(C10H10N2I)(PF6) (C2/m): calculated and measured properties

Volume
- calculated, HSE06+D3(BJ): 12.02 Å³/atom
- calculated, PET-MAD-S 1.6+D3(BJ) (machine-learned potential): 11.97 Å³/atom
- calculated, r2SCAN+D3(BJ): 11.75 Å³/atom
- calculated, r2SCAN+rVV10: 11.56 Å³/atom
- calculated, SevenNet-0+D3(BJ) (machine-learned potential): 12 Å³/atom
- calculated, r2SCAN+rVV10+SOC: 11.56 Å³/atom
- calculated, HSE06+D3: 12.15 Å³/atom
- calculated, PET-OMAD-S+D3(BJ) (machine-learned potential): 11.48 Å³/atom
- calculated, r2SCAN+D4: 11.84 Å³/atom
- calculated, rVV10: 11.8 Å³/atom
- lab: 12.43 Å³/atom (170 K, diffraction)
- lab: 12.51 Å³/atom (240 K, diffraction)
- lab: 12.15 Å³/atom (100 K, diffraction)